Simulation summary

Formula & Space group & System & measured & Functional & Remark & Result \\
\hline
1T-SnSe$_{2}$ & - & - & band gap = 0.97 eV (CdI2 type, single crystal, 300 K, indirect, forbidden transitions, optical absorption edge) & GW (G₀W₀@PBE) & - & theoretical band gap 0.9 eV \\
rocksalt CaSe & - & +1.2% uniaxial deformation along [111] & unstrained CaSe (NaCl type, Fm-3m): band gap = 3.85 eV (single crystal, 2 K, indirect, X conduction band to Gamma valence band) & LDA & - & theoretical band gap 1.8 eV \\
Ge3Si5 & P3m1 & - & - & PBEsol & - & volume 21 Å³/atom \\
ZrNBr & - & sheet, +1% biaxial strain in its plane & - & PET-OMAD-S+D3(BJ) (machine-learned potential) & - & strain energy per atom 2.631 meV atom⁻¹; avg. in-plane σ$_{2D}$ (tension > 0) 2.212 N/m \\
Zr$_{6}$Al$_{2}$CO & C2/m & - & - & LDA & - & volume 17 Å³/atom \\
Ru$_{3}$Al & Immm & - & - & TPSS & - & electronic density of states near the Fermi level (within about 0.2 eV) 0.905 states/eV per atom; avg. Fermi velocity v$_{F}$ 3.232 10⁵ m/s \\
ordered In$_{0.5}$Ga$_{0.5}$AlO$_{3}$ & R3 & - & - & r2SCAN & - & theoretical band gap 4.0 eV \\
Pt$_{3}$Cd$_{3}$Sn$_{2}$ & Pm & - & - & PET-OMAD-S (machine-learned potential) & - & enthalpy of formation -0.3 eV per atom \\
ordered SnS$_{0.6}$Se$_{1.4}$ & P3m1 & (0001) biaxial strain, ε$_{∥}$ = +3%, ε$_{⊥}$ = 0 & - & HSE06@PBE & - & theoretical band gap 1.4 eV \\
SbNbO4 & Pna21 & -1% biaxial strain in the (001) plane & unstrained SbNbO4 (Pna21): band gap = 3.1 eV (powder, diffuse reflectance) & HSE06@PBE & - & theoretical direct band gap 4.080 eV \\
Ca$_{2}$In & Pnma & ε$_{biax}$ = +1% in the (001) plane & - & PBEsol & - & electronic density of states near the Fermi level (within about 0.4 eV) 0.785 states/eV per atom; strain energy per atom 0.962 meV atom⁻¹; direction-averaged in-plane stress σ$_{ip}$ (positive for tension) 0.588 GPa \\
CdMn$_{3}$Te$_{4}$ & R3m & ε$_{biax}$ = +0.8% in the (0001) plane & - & PBE & - & net spin moment 1.9 μ_B/atom \\
ordered In$_{0.5}$Ga$_{0.5}$P & P3m1 & (0001) biaxial strain, ε$_{∥}$ = +4.5%, ε$_{⊥}$ = 0 & - & PBE & - & mean nearest-neighbour (NN) spacing 2.507 angstrom; shortest In–neighbor distance in the first coordination shell 2.598 angstrom; longest In–X distance (X = first-shell neighbor) 2.620 angstrom \\
ordered Hf$_{0.25}$Zr$_{0.25}$Ti$_{0.5}$O$_{2}$ & Cm & [010]–[100] shear strain: +3.38% & - & GLLB-SC & doubtful & electron effective mass 2.87 m_0 \\
VMoN$_{2}$ & P-3m1 & - & - & PBEsol & - & electronic density of states near the Fermi level (within about 0.2 eV) 0.467 states/eV per atom; avg. Fermi velocity v$_{F}$ 4.948 10⁵ m/s \\
YAlO$_{3}$ & R-3c & ε$_{biax}$ = +2.25% in the (0001) plane & - & PBE & - & lowest Γ-point phonon frequency excluding acoustic modes (imaginary reported as negative) 65.56 cm^-1 \\